First-principles data

Task: estimate the SevenNet-0 (machine-learned potential) result for scandium gallium yttrium nitride (ScGa₂Y₃N₆) (C2/m).
Answer: formation energy per atom -1.15 eV atom⁻¹

Task: estimate the PET-MAD-S 1.6 (machine-learned potential) result for Ga₃Al₂InN₃P₃ (P31m) (+1.5% biaxial strain in the (11-20) plane).
Answer: volume per atom 16.2 Å3/atom

Task: estimate the PET-OMAD-S (machine-learned potential) result for Ir₂Pt₂GeSi₃ (Pm).
Answer: volume per atom 14.8 Å3/atom

Q: What does DFT-PBEsol give for ordered Cd₀.₂₅Zn₀.₇₅O (P4/mmm)?
A: The calculated E_g is 0.00 eV.
Experiment gives Cd0.25Zn0.75O (alloy, P63mc) a band gap of 2.46 eV (film, near-band-edge luminescence).

Task: estimate the DFT-PBEsol result for intermetallic BaAg₅ (P6/mmm) (+1.6% biaxial strain in the (0001) plane).
Answer: unit-cell edge length a 5.824 angstrom, cell length c 4.482 angstrom, D_calc 8.535 g/cm3, ⟨d_NN⟩ 2.895 angstrom, shortest Ba–neighbor distance in the first coordination shell 3.363 angstrom and first-shell Ba bond distance (max.) 3.674 angstrom
As measured, unstrained BaAg5 (D2d, P6/mmm) has a = 5.71, c = 4.64 Å.

Task: estimate the B3LYP result for ordered GaSe₀.₇₅S₀.₂₅ (P3m1).
Answer: calculated E_g 2.08 eV

Task: estimate the MACE-MPA-0 (machine-learned potential) result for intermetallic MnFeCoNi (P2/m) (-1.5% biaxial strain in the (001) plane).
Answer: volume per atom 10.9 Å3/atom

Q: What does PBE+D3(BJ) give for PbSiPAs (R3m)?
A: The average electron effective mass is 0.32 mₑ.